DFT results

formula  symmetry  case  observed  theory  remark  result
CaRh2Si2  I4/mmm  Al substituting for Si, 1 in 10  -  optB86b-vdW  doubtful: it includes the strain energy of another functional's geometry  substitution energy 0.49 eV
BeGeN2(100) surface  Pna2_1, no. 33  10.3 Å film  bulk BeGeN2 (Pmc21): band gap 4.9 eV (powder, diffuse reflectance)  hybrid DFT (HSE06)  -  calculated band gap 2.65 eV
Ga2PdY3Mg3  P31m, no. 157  neutral Pd antisite on the Ga site, 27-atom cell, from the pure elements  -  SevenNet-l3i5 (machine-learned potential)  -  defect formation energy -0.33 eV
AlIn2AsSb2  I-4m2, no. 119  -  -  r2SCAN+rVV10  -  calculated widest gap near the Fermi level 0.516 eV; calculated gap between filled and empty levels 0.516 eV
SnC(11-20) surface  R-3m, no. 166  3.5 Å film  -  DFT-LDA  -  work function 4.05 eV
SrGa6  P4/mmm  neutral Sr interstitial, 28-atom cell  -  hybrid DFT (HSE06)  -  density of states within about 0.4 eV of the Fermi level 0.230 states/eV per atom
Zr3Ir2RhGa3  P-62m  (10-10) surface, 6.2 Å film  -  hybrid DFT (HSE06)  -  calculated band gap 0.00 eV
CoZr2Si2(010) surface  C2/m, no. 12  7.7 Å film  -  PET-OMat-S (machine-learned potential)  -  surface energy 2.21 J/m²
Mn12SiGe3  Pm-3m, no. 221  -  -  hybrid DFT (HSE06)  doubtful  volume 16.0 Å³ per atom
Mg2CdZnS4  Cm  (010) surface, 4.0 Å film  -  hybrid DFT (HSE06)  -  calculated smallest direct gap 4.187 eV
Ca2PF(010) surface  Pmmn, no. 59  6.4 Å film  -  LAK  doubtful: it includes the strain energy of another functional's geometry  surface energy 0.96 J/m²
MgI2  R-3m, no. 166  -  -  rVV10  -  hole mass (harmonic mean over directions) 0.602 m_e
Tl2PdBr4  P4/mmm  neutral Pd vacancy, 28-atom cell, from the pure elements  -  hybrid DFT (HSE06)  doubtful: it includes the strain energy of another functional's geometry  defect formation energy 3.74 eV
Y2S3(010) surface  Pnma, no. 62  3.8 Å film  -  hybrid DFT (HSE06)  -  ionization potential 7.14 eV
LaRuSn  C2/m  (001) surface, 9.9 Å film  -  DFT (r2SCAN)  -  work function 2.75 eV
AcLi2BS4(100) surface  I-42m, no. 121  15.8 Å film  -  DFT (r2SCAN)  -  ionization potential 6.21 eV
PdPtTi2  Cmmm, no. 65  substitutional Cd on the Pd site, 1 in 8  -  DFT (r2SCAN)  -  lattice constant a 5.651 Å; lattice constant b 7.743 Å; lattice constant c 2.821 Å; mean distance from the doped site to its 12 nearest neighbours 2.842 Å; change in volume per atom 1.011 %
Cs2GeBr6  Fm-3m  -  -  DFT (PBEsol)  -  volume 33.6 Å³ per atom
W3Nb5  P4/mmm, no. 123  neutral W antisite on the Nb site (site 2 of 3), 32-atom cell  -  DFT (r2SCAN)  -  density of states within about 0.4 eV of the Fermi level 0.853 states/eV per atom
NaAg2TlSe2  P-3m1  (11-20) surface, 6.7 Å film  -  HISS+SOC  -  ionization potential 5.46 eV
Ni2RuW(100) surface  I4/mmm, no. 139  3.6 Å film  -  DFT (r2SCAN)  -  mean distance to the nearest neighbour 2.418 Å; distance between the film's outermost nuclei 1.870 Å; shortest distance between two atoms 2.401 Å
low cristobalite (SiO2)  -  (101) slab, 12.3 Å film  SiO2 (amorphous): ionisation energy 9.4 eV  WC  -  ionization potential 8.21 eV
TiTaMoAl  P4mm  (110) surface, 6.9 Å film  -  GAM  -  density of states within about 0.2 eV of the Fermi level 0.995 states/eV per atom
InS  R-3m, no. 166  nanosheet, 1 layer  -  DFT-LDA  -  hole mass (harmonic mean over directions) 3.612 m_e
SnTi2  I4/mmm, no. 139  -  SnTi2 (P63/mmc): volume 17.81 Å³/atom (diffraction)  r2SCAN+SOC  -  volume 18.2 Å³ per atom
Ni12CoRh3  P4/mmm, no. 123  substitutional Pt on the Ni site (site 2 of 5), 8.33% Pt  -  PBEsol+DMFT  -  largest lasting moment of a d shell in the paramagnet 1.565 μB; largest instantaneous moment of a d shell 1.860 μB
GaPt2Fe(100) surface  I4/mmm, no. 139  3.9 Å film  -  PBEsol+SOC  -  work function 4.99 eV
Al5ZrSc2  I4/mmm, no. 139  neutral Zr interstitial, 32-atom cell, from the pure elements  -  PET-OMat-S (machine-learned potential)  -  defect formation energy 2.19 eV
NiCr3  Pm-3n, no. 223  substitutional Pt on the Ni site, 1 in 8  -  DFT (r2SCAN)  -  substitution energy -0.40 eV
InNi2PdSb  P3m1, no. 156  -  -  PET-OMat-S (machine-learned potential)  -  energy of formation -0.24 eV per atom
Ga3ZnCa  I-4m2, no. 119  -  -  TM  -  density of states within about 0.2 eV of the Fermi level 0.201 states/eV per atom
TaBa2N3(001) surface  C2/c, no. 15  6.6 Å film  -  HSE12s  -  ionization potential 3.99 eV